PET-OMat-S (machine-learned potential) run on monoclinic GaAl3Ru2 (space group C2, #5) finished: arithmetic mean of the Voigt and Reuss shear moduli = 86.57 GPa, Hill-averaged Young's modulus = 220.2 GPa, Voigt-Reuss-Hill Poisson ratio ν_VRH = 0.272, speed of sound (longitudinal, polycrystalline) = 6.326 km/s, shear sound speed (polycrystalline) = 3.541 km/s, θD from elastic constants = 485.2 K
HSE06+D3(BJ) run on monoclinic V2SnS6 (space group C2/m, #12), spins alternating (010) planes finished: maximum local spin moment = 1.173 μ_B
HSE06+D3 run on CO2-III (space group Cmce) (remark: doubtful: two programs disagree under rVV10) finished: volume = 15.2 Å^3/atom [expt.: CO2 (Pa-3): volume = 14.82 Å³/atom (150 K, diffraction)]
DFT-HSE06 run on rhombohedral Pb5Co2 (space group R-3m, #166) finished: E_f = 0.47 eV/atom
DFT-HSE06 run on RbMgBiCl6 (space group P312), at 1.5 GPa finished: cell parameter a = 6.797 angstrom, c lattice constant = 6.723 angstrom, crystallographic density Dx = 3.280 g cm⁻³, average nearest-neighbor distance = 2.595 angstrom, minimum distance from Mg to its nearest neighbors = 2.496 angstrom, first-shell Mg bond distance (max.) = 2.496 angstrom
DFT-HSE06 run on hexagonal PbV4C2As (space group P-6m2, #187) finished: B0 = 175 GPa
RPA@PBEsol run on cubic GaFeMn2 (remark: doubtful: it includes the strain energy of another functional's geometry) finished: E_f = -0.14 eV/atom
DFT-r2SCAN run on tetragonal Ag2MgGeSe4 (space group I-42m, #121) finished: volume = 25.8 Å^3/atom
DFT-r2SCAN run on hexagonal In2CuAg (space group P-6m2, #187) (remark: doubtful) finished: Fermi velocity averaged over the Fermi surface = 10.16 10⁵ m/s
r2SCAN-L run on LiIrNiGa (space group F-43m), on the lattice of MgIrNiGa finished: total magnetic moment per atom = 0.00 μ_B/atom
DFT-r2SCAN run on tetragonal NiCo4Fe4Mn (space group P4mm, #99) finished: N(E) within ~0.2 eV of EF = 0.841 states/eV per atom, spin polarization ratio near the Fermi energy = -57.70 %, maximum local spin moment = 3.099 μ_B
DFT-HSE06 run on triclinic Sn4SiCGe4 (space group P1, #1), +0.5% biaxial strain in the (001) plane finished: calculated Eg = 0.34 eV
DFT-HSE06 run on orthorhombic RuZrSi4C6 (space group Pmm2, #25) finished: N(E) within ~0.4 eV of EF = 0.153 states/eV per atom
DFT-PBEsol run on AlB2-type chromium diboride (space group P6/mmm, #191) finished: cell parameter a = 2.953 angstrom, c lattice constant = 2.937 angstrom, crystallographic density Dx = 5.512 g cm⁻³, average nearest-neighbor distance = 1.887 angstrom, minimum distance from Cr to its nearest neighbors = 2.250 angstrom, first-shell Cr bond distance (max.) = 2.250 angstrom [expt.: a = 2.969 Å (hexagonal), density = 5.22 g/cm³ (pycnometry)]
DFT-r2SCAN run on monoclinic InSbS2 (space group C2/m, #12) finished: E_f = -0.50 eV/atom
DFT-r2SCAN run on trigonal InCdCsCl6 (space group P312, #149) finished: E_f = -1.60 eV/atom
DFT-HSE06 run on LiZn2AlSe4 (space group I-4), on the lattice of LiCd2AlSe4 finished: C13 = 19.73 GPa, C33 = 52.85 GPa, C44 = 28.38 GPa, Voigt-Reuss-Hill Poisson ratio ν_VRH = 0.201, speed of sound (longitudinal, polycrystalline) = 3.981 km/s, shear sound speed (polycrystalline) = 2.435 km/s
DFT-PBEsol run on rhombohedral CrW2ZrC4 (space group R3m, #160) finished: E_f = -0.11 eV/atom
DFT-r2SCAN run on orthorhombic copper cadmium germanium selenide (space group Fmm2, #42) finished: calculated Eg = 0.15 eV [expt.: Cu2CdGeSe4 (α, stannite type, I-42m): band gap = 1.2 eV]
rMS-RPBEl run on orthorhombic Co2Pt3Mo3 (space group Pmm2, #25) finished: N(E) within ~0.2 eV of EF = 0.795 states/eV per atom, spin polarization ratio near the Fermi energy = -15.07 %, maximum local spin moment = 1.706 μ_B
DFT-PBEsol run on orthorhombic InAu6Ge (space group Pmmm, #47) finished: volume = 18.0 Å^3/atom
rev-vdW-DF2 run on AlGaTe2 (space group P4/nmm), -1% biaxial strain in the (001) plane (remark: doubtful: the k-mesh, or the interpolation on it, may be too coarse) finished: N(E) within ~0.2 eV of EF = 0.439 states/eV per atom
DFT (LDA) run on tetragonal Cd4SSe2Te (space group P4/mmm, #123), at 1.5 GPa finished: N(E) within ~0.2 eV of EF = 0.260 states/eV per atom
HLE17 run on rutile molybdenum dioxide (remark: doubtful: the cells may differ in a second way, such as a distortion that only some of them made, so their differences needn't come from the stated change) finished: N(E) within ~0.2 eV of EF = 0.185 states/eV per atom, spin polarization ratio near the Fermi energy = 100 %, maximum local spin moment = 1.987 μ_B
DFT-r2SCAN run on tetragonal PtRb2F5 (space group P4/mmm, #123) finished: real refractive index (193 nm) = 1.623, imaginary refractive index (193 nm) = 0.391
r2SCAN+SOC run on trigonal ThNa2Sb2 (space group P-3m1, #164), +1.5% shear strain between [1-100] and [11-20] finished: strain energy per atom = 0.545 meV per atom, tangential stress = 0.367 GPa
PET-OMat-S (machine-learned potential) run on orthorhombic Cu4La4As3P (space group Imm2, #44), at 1.5 GPa finished: volume = 20.9 Å^3/atom
TM run on tetragonal GaFe6Ge (space group P4/mmm, #123), +3% biaxial strain in the (001) plane finished: N(E) within ~0.2 eV of EF = 0.460 states/eV per atom, spin polarization ratio near the Fermi energy = -49.23 %, maximum local spin moment = 2.420 μ_B, strain energy per atom = 10.85 meV per atom, direction-averaged in-plane stress σip (positive for tension) = 4.143 GPa
PET-OMat-S (machine-learned potential) run on monoclinic CdCs2AsH (space group P2_1/m, #11) finished: arithmetic mean of the Voigt and Reuss shear moduli = 6.96 GPa, Hill-averaged Young's modulus = 17.81 GPa, Voigt-Reuss-Hill Poisson ratio ν_VRH = 0.279, speed of sound (longitudinal, polycrystalline) = 2.336 km/s, shear sound speed (polycrystalline) = 1.293 km/s, θD from elastic constants = 129.6 K
DFT-r2SCAN run on rhombohedral Ga2Al5As4Bi3 (space group R3m, #160) finished: volume = 26.6 Å^3/atom
MS-PBEl run on orthorhombic lanthanum titanium trioxide (space group Pnma, #62) finished: N(E) within ~0.4 eV of EF = 0.472 states/eV per atom
AM05 run on orthorhombic Al6CuIr2Pt3 (space group Cmmm, #65) finished: N(E) within ~0.4 eV of EF = 0.266 states/eV per atom